r2SCAN run on Pt4Pr3 in R-3 finished: B0 = 106 GPa
r²SCAN+rVV10 run on Ag2RbAsS4 in I222 finished: B0 = 29 GPa
r2SCAN run on Zr4TcZn3 in P4/mmm finished: B0 = 125 GPa
r²SCAN+rVV10 run on trirutile zinc tantalate finished: B0 = 213 GPa
r2SCAN run on Al2Nb3TiC2 in P3m1 finished: B0 = 177 GPa
r²SCAN+U run on VZrO3 in R3c finished: B0 = 174 GPa
r2SCAN run on Hf4BN2 in C2/m finished: B0 = 191 GPa
r²SCAN+U run on VSnO4 in I41md finished: B0 = 218 GPa
r²SCAN+rVV10 run on TaMg2N2 in P-3m1 finished: B0 = 145 GPa
r2SCAN run on Sc2MgS3 in P-3m1 finished: B0 = 95 GPa
r2SCAN run on orthorhombic lanthanum yttriate in Pnma finished: B0 = 144 GPa
r²SCAN+rVV10 run on Bi4Se5S in C2/m finished: B0 = 34 GPa
r2SCAN run on InAsO4 in P21/c finished: B0 = 197 GPa
r2SCAN run on CaGa2Al2 in I4/mmm finished: B0 = 66 GPa
r²SCAN+rVV10 run on SnInSb in P3m1 finished: B0 = 43 GPa
r²SCAN+U+rVV10 run on inverse trirutile Cr2WO6 in P42/mnm finished: B0 = 239 GPa
r2SCAN run on strontium metagermanate in P-1 finished: B0 = 67 GPa; vs experiment: SrGeO3 (Pm-3m): bulk modulus = 203 GPa (powder, synchrotron X-ray diffraction at 22-55 GPa)
r²SCAN+U run on cadmium cobaltite in Fd-3m finished: B0 = 209 GPa
r²SCAN+U run on MnSi2O6 in P42/mnm finished: B0 = 288 GPa
r²SCAN+rVV10 run on 2H-tungsten telluride in P63/mmc finished: B0 = 41 GPa
r2SCAN run on Ta2Ti3C4 in P-3m1 finished: B0 = 261 GPa
r2SCAN run on FeCo4Ni8 in I4/m finished: B0 = 218 GPa
r2SCAN run on ZrTe4 in P4/mcc finished: B0 = 28 GPa
r2SCAN run on RuCa3O6 in R-3 finished: B0 = 115 GPa
r2SCAN run on NiRe3Ti4 in P4/mmm finished: B0 = 217 GPa
r2SCAN run on AlTi2Ge3 in Amm2 finished: B0 = 120 GPa
r²SCAN+rVV10 run on Sr2Ir2Sn in C2/c finished: B0 = 81 GPa
r2SCAN run on Al3AgAs2Te2 in P-4m2 finished: B0 = 60 GPa
r2SCAN run on AlAg9S6 in P1 finished: B0 = 64 GPa
r²SCAN+U run on GdFeO3-type VTbO3 finished: B0 = 202 GPa
r²SCAN+D4 run on Ir3Ho4 in R-3m finished: B0 = 118 GPa
r2SCAN run on NbO5As in P4/nmm finished: B0 = 101 GPa